When W3MoS4Se4 (Pmm2) is calculated with PBE, the computed largest gap near E_F is 0.859 eV and the computed energy separation between the highest filled and lowest empty states is 0.859 eV.
We ran LDA on GeSi2N4 (Imma) and found that its computed largest gap near E_F is 1.691 eV and its computed energy separation between the highest filled and lowest empty states is 1.691 eV.
We ran PBE+D3 on Ge5SiN8 (R-3m) and found that its computed largest gap near E_F is 2.124 eV and its computed energy separation between the highest filled and lowest empty states is 2.124 eV.
When undoped LiAsSe2 (Cc) is measured, the band gap is 1.11 eV (powder). We ran HSE06@PBE on P substituting for As in LiAsSe2 (C2/m) (1 in 8) (remark: doubtful: the step to a band edge, which was taken from another method's bands, may not hold here) and found that its computed largest gap near E_F is 0.275 eV and its computed energy separation between the highest filled and lowest empty states is 0.275 eV.
When a free-standing 2D crystal of ZrS2 is calculated with LDA, the computed largest gap near E_F is 0.952 eV and the computed energy separation between the highest filled and lowest empty states is 0.952 eV.
We ran PBEsol on KLaTi2O6 (P4/mmm) and found that its computed largest gap near E_F is 1.853 eV and its computed energy separation between the highest filled and lowest empty states is 1.853 eV.
When a free-standing 2D crystal of Bi5SbSeTe8 is calculated with r2SCAN+D4, the computed largest gap near E_F is 1.073 eV and the computed energy separation between the highest filled and lowest empty states is 1.073 eV.
In the lab, unstrained BaZrO3 (perovskite, Pm-3m) shows a band gap of 5.0 eV (powder, optical spectroscopy). When BaZrO3 (Cmmm) (+0.8% biaxial strain in the (110) plane) is calculated with PBEsol, the computed largest gap near E_F is 2.948 eV and the computed energy separation between the highest filled and lowest empty states is 2.948 eV.
We ran r2SCAN+D3(BJ) on aluminum at the gallium position (site 2 of 2) in ordered In0.5Ga0.5Se (P3m1) (1 of 8 replaced) and found that its computed largest gap near E_F is 0.807 eV and its computed energy separation between the highest filled and lowest empty states is 0.807 eV.
Experiment gives SrTiO3 (perovskite) a band gap of 3.2 eV (indirect, approximate). We ran PBE on SrTiO3 (R3m) and found that its computed largest gap near E_F is 2.201 eV and its computed energy separation between the highest filled and lowest empty states is 2.201 eV.
We ran B3LYP on a neutral O vacancy in LiCuO (Cmme) (24-atom cell) and found that its computed largest gap near E_F is 3.097 eV and its computed energy separation between the highest filled and lowest empty states is 3.097 eV.
We ran PBEsol on ordered In0.4Al0.6Sb (Cm) and found that its computed largest gap near E_F is 0.304 eV and its computed energy separation between the highest filled and lowest empty states is 0.304 eV.
When a neutral missing potassium atom (11-fold site) in K3P (P63/mmc) (24 atoms per supercell) is calculated with SCAN, the computed largest gap near E_F is 0.753 eV and the computed energy separation between the highest filled and lowest empty states is 0.000 eV.
When a neutral Si vacancy (site 1 of 2) in HfGe2Si3N8 (C2) (28-atom cell) is calculated with PBE0@PBE (remark: doubtful), the computed largest gap near E_F is 2.563 eV.
We ran B3LYP+D3(BJ) on Bi substituting for Zn (site 2 of 4) in MgZn4SSe4 (R3m) (1 in 12) and found that its computed largest gap near E_F is 1.506 eV, its computed energy separation between the highest filled and lowest empty states is 1.324 eV, its cell spin magnetic moment is 1 Bohr magnetons and its largest single-site spin moment (m_max) is 0.242 Bohr magnetons.
We ran LDA on phosphorus at the selenium position (site 3 of 3) in ordered In0.25Ga0.75Se0.75S0.25 (P3m1) (1 of 12 replaced) (remark: doubtful) and found that its computed largest gap near E_F is 0.267 eV.
We ran HSEsol on Ca2Mg4AsN3 (Cm) and found that its computed largest gap near E_F is 0.701 eV and its computed energy separation between the highest filled and lowest empty states is 0.701 eV.
We ran rev-vdW-DF2 on ordered In0.5Ga0.5S0.5Se0.5 (P3m1) and found that its computed largest gap near E_F is 0.430 eV and its computed energy separation between the highest filled and lowest empty states is 0.430 eV.
We ran PBE on HfSSe (P3m1) and found that its computed largest gap near E_F is 0.604 eV and its computed energy separation between the highest filled and lowest empty states is 0.604 eV.
When neutral interstitial tungsten in WO2 (P63/mmc) (24 atoms per supercell) is calculated with LDA, the computed largest gap near E_F is 0.234 eV and the computed energy separation between the highest filled and lowest empty states is 0.000 eV.
Experimentally, undoped ZnSnO3 (R3c) has a band gap of 3.4 eV. When tantalum at the tin position in ZnSnO3 (R3c) (1 of 8 replaced) is calculated with vdW-DF-cx, the computed largest gap near E_F is 1.229 eV and the computed energy separation between the highest filled and lowest empty states is 0.000 eV.
When phenacite-type Ge3N4 is calculated with r2SCAN, the computed largest gap near E_F is 2.282 eV and the computed energy separation between the highest filled and lowest empty states is 2.282 eV.
When gallium at the zinc position in ScZnInO4 (R3m) (1 of 4 replaced) is calculated with HSE06, the computed largest gap near E_F is 3.162 eV and the computed energy separation between the highest filled and lowest empty states is 0.000 eV.
When carbon at the nitrogen position (site 2 of 3) in B6N5P (R3) (1 of 20 replaced) is calculated with GFN1-xTB (tight binding), the computed largest gap near E_F is 5.990 eV and the computed energy separation between the highest filled and lowest empty states is 0.000 eV.
In the lab, undoped BiTeCl (polar hexagonal layered, P63mc) shows a band gap of 0.7 eV (optical spectroscopy). When a neutral Cl interstitial in BiTeCl (P63mc) (under +1.6% of biaxial strain in the (0001) plane (on the ordered crystal's own axes), 24-atom cell) is calculated with HSE06 (remark: doubtful), the computed largest gap near E_F is 0.894 eV, the cell spin magnetic moment is 0.500 Bohr magnetons and the largest single-site spin moment (m_max) is 0.081 Bohr magnetons.
We ran PBEsol+U on aluminum at the mercury position in ordered Cd0.5Hg0.25Zn0.25S (P3m1) (1 of 4 replaced) and found that its computed largest gap near E_F is 0.879 eV and its computed energy separation between the highest filled and lowest empty states is 0.000 eV.
When a neutral missing sodium atom in NaTlO2 (R-3m) (28 atoms per supercell) is calculated with PBE+D3(BJ), the computed largest gap near E_F is 0.761 eV and the computed energy separation between the highest filled and lowest empty states is 0.000 eV.
When lead at the lithium position (site 1 of 2) in ordered LiTa0.5Nb0.5O3 (R3) (1 of 8 replaced) is calculated with r2SCAN, the computed largest gap near E_F is 2.388 eV and the computed energy separation between the highest filled and lowest empty states is 0.000 eV.
When BeBr2 (P3121) is calculated with HSE06@PBE, the computed largest gap near E_F is 6.267 eV and the computed energy separation between the highest filled and lowest empty states is 6.267 eV.
When SiO2 (P3121) is measured, the band gap is 9.0 eV (quartz, approximate). We ran HSE06@PBE on SiO2 (P3121) and found that its computed largest gap near E_F is 7.878 eV and its computed energy separation between the highest filled and lowest empty states is 7.878 eV.
When InAlS3 (P63/mmc) is calculated with HSE06@PBE, the computed largest gap near E_F is 2.179 eV and the computed energy separation between the highest filled and lowest empty states is 2.179 eV.
We ran PBEsol on Ta substituting for Ti in Ti2SiGeO8 (Immm) (1 in 6) and found that its computed largest gap near E_F is 1.201 eV and its computed energy separation between the highest filled and lowest empty states is 0.000 eV.